Calculated properties

## orthorhombic Ti2NiB3 in Cmcm, no. 63, (010) surface plane, without spin polarization
r2SCAN meta-GGA results
surface energy: 3.02 J/m²

## antiperovskite Lu3AlC
r2SCAN meta-GGA results
shear modulus: 82 GPa
Young's modulus: 191 GPa

## cubic TiW in Fd-3m, no. 227
BEEF-vdW results
energy of formation: -0.02 eV per atom

## monoclinic ZrMnP2S in C2/m, no. 12
r²SCAN+rVV10 results
density: 5.01 g/cm³
energy above competing phases: 50 meV/atom
cohesive energy: 5.01 eV/atom
states at Fermi level: 0.23 per eV per atom

## monoclinic Li7O2 in P21/m, no. 11
r2SCAN meta-GGA results
volume: 12.8 Å³ per atom

## Ir2OS3 in P2/m
r²SCAN+rVV10 results
remark: the magnetic order is undecided
largest atomic moment: 0.21 μB
magnetisation: 0.03 T
size of the spin polarisation at Fermi level: 45 %
lead of parallel spins over the best other order: 0.0 meV per magnetic atom

## YFe in I41/amd
r2SCAN meta-GGA results
net moment: 0.00 μB per atom

## Zn3InGaN4 in Pm
r2SCAN meta-GGA results
volume: 12.4 Å³ per atom

## B2 FeSi
r2SCAN meta-GGA results
shear modulus: 138 GPa
Young's modulus: 355 GPa
lab value: FeSi (P213): shear modulus = 116.5 GPa (ultrasonic interferometry with synchrotron X-rays), Young's modulus = 310 GPa

## tetragonal V3O4 in I41/amd, no. 141
r²SCAN+U results
volume: 10.8 Å³ per atom

## triclinic Hf3TiN5 in P-1, no. 2
r2SCAN meta-GGA results
volume: 12.1 Å³ per atom

## triclinic FeMoO3 in P-1, no. 2
r²SCAN+U results
energy of formation: -1.75 eV per atom